Computed values

Calculations on Li6Pt7Al16 (R-3m, no. 166) with r²SCAN yield a cell volume per atom of 14 Å^3/atom.
With r2SCAN+rVV10, we obtain for Cs3CdIn8 (I-4m2, no. 119) a cell volume per atom of 34 Å^3/atom.
Calculations on K2UO4 (I4/mmm) with r2SCAN+rVV10 yield a cell volume per atom of 18 Å^3/atom. In the lab, it shows a volume of 17.62 Å³/atom (diffraction).
With GGA-PBEsol, we obtain for Zr2Nb3Al (P63/mmc, no. 194) a cell volume per atom of 19 Å^3/atom.